6H-CdI<sub>2</sub> (P3m1, No. 156)
functional: r2SCAN+rVV10
remark: without LO-TO splitting
highest zone-center phonon frequency: 150 cm-1

B2 MnRh, +2.4% biaxial strain in the (110) plane, other dimensions held
functional: DFT-r2SCAN
remark: without LO-TO splitting
highest zone-center phonon frequency: 221 cm-1

CoAl (P2<sub>1</sub>3, No. 198)
functional: DFT-r2SCAN
remark: without LO-TO splitting
highest zone-center phonon frequency: 426 cm-1

ordered Si<sub>0.125</sub>Ge<sub>0.875</sub> (P-4m2, No. 115), at 2 GPa
functional: DFT (LDA)
remark: without LO-TO splitting
highest zone-center phonon frequency: 406 cm-1

Mg2ZnC3N6 (C2/m)
functional: DFT-r2SCAN
remark: without LO-TO splitting
highest zone-center phonon frequency: 2120 cm-1

Cd<sub>2</sub>ZnSeTe<sub>2</sub> (I-4m2, No. 119), +3.6% shear strain between [001] and [100]
functional: DFT (LDA)
remark: without LO-TO splitting
highest zone-center phonon frequency: 191 cm-1

BaSn<sub>2</sub>S<sub>3</sub> (I4/mmm, No. 139)
functional: DFT (LDA)
remark: without LO-TO splitting
highest zone-center phonon frequency: 232 cm-1

CBrN (Pmmn, No. 59), at 4 GPa
functional: DFT (LDA)
remark: without LO-TO splitting
highest zone-center phonon frequency: 2204 cm-1
expt.: CBrN (Pmmn) at ambient pressure: highest zone-centre phonon = 2190 cm⁻¹ (polycrystal, 78 K, Raman)

RbO2Cl (Cmcm), +1% biaxial strain in the (001) plane, other dimensions held
functional: DFT-r2SCAN
remark: without LO-TO splitting
highest zone-center phonon frequency: 828 cm-1

B<sub>2</sub>Al<sub>4</sub>P<sub>5</sub>As (P3m1, No. 156), +1.5% biaxial strain in the (0001) plane, other dimensions held
functional: DFT-r2SCAN
remark: without LO-TO splitting
highest zone-center phonon frequency: 705 cm-1

ordered Ga<sub>0.75</sub>Al<sub>0.25</sub>Sb (P-43m, No. 215)
functional: DFT-r2SCAN
remark: without LO-TO splitting
highest zone-center phonon frequency: 317 cm-1

Na2Te5 (C2/m)
functional: PET-OMAD-S (machine-learned potential)
remark: doubtful: it relaxed to a cell whose proportions differ from the given one's by over 8%; without LO-TO splitting
highest zone-center phonon frequency: 140 cm-1

K2GeMoN4 (I-4)
functional: DFT-r2SCAN
remark: without LO-TO splitting
highest zone-center phonon frequency: 1029 cm-1

In5Ga2As3Sb4 (R3m)
functional: PET-MAD-S 1.6 (machine-learned potential)
remark: without LO-TO splitting
highest zone-center phonon frequency: 245 cm-1

TaNiCu (P-6m2, No. 187)
functional: DFT-HSE06
remark: without LO-TO splitting
highest zone-center phonon frequency: 274 cm-1

ordered PbSnSe<sub>0.5</sub>Te<sub>1.5</sub> (R3m, No. 160), +1% biaxial strain in the (0001) plane
functional: DFT-PBEsol
remark: without LO-TO splitting
highest zone-center phonon frequency: 135 cm-1

IrCu<sub>8</sub> (I4/mmm, No. 139)
functional: DFT-r2SCAN
remark: without LO-TO splitting
highest zone-center phonon frequency: 242 cm-1

Y2LuGaO (P4/mmm), at 15 GPa
functional: DFT-PBEsol
remark: without LO-TO splitting
highest zone-center phonon frequency: 569 cm-1

ZrRuAg2 (I4/mmm)
functional: DFT (LDA)
remark: without LO-TO splitting
highest zone-center phonon frequency: 227 cm-1

ZnAlAsO (Pca2<sub>1</sub>, No. 29)
functional: r2SCAN+D3(BJ)
remark: without LO-TO splitting
highest zone-center phonon frequency: 647 cm-1

TaMo<sub>5</sub> (Cmmm, No. 65), -1% biaxial strain in the (001) plane
functional: EAM (force field)
remark: without LO-TO splitting
highest zone-center phonon frequency: 273 cm-1

α-Si<sub>3</sub>N<sub>4</sub> (P31c, No. 159), +3% biaxial strain in the (11-20) plane
functional: DFT-r2SCAN
remark: without LO-TO splitting
highest zone-center phonon frequency: 999 cm-1
expt.: unstrained Si3N4 (P31c): highest zone-centre phonon = 1034 cm⁻¹ (powder, Raman spectroscopy at room temperature)

CsMg<sub>2</sub>Cd<sub>2</sub>P<sub>3</sub> (P4mm, No. 99)
functional: PET-OMat-S (machine-learned potential)
remark: without LO-TO splitting
highest zone-center phonon frequency: 334 cm-1

Cs<sub>2</sub>PuCl<sub>6</sub> (P-3m1, No. 164), +2.4% biaxial strain in the (11-20) plane, other dimensions held
functional: PET-OMat-S (machine-learned potential)
remark: without LO-TO splitting
highest zone-center phonon frequency: 277 cm-1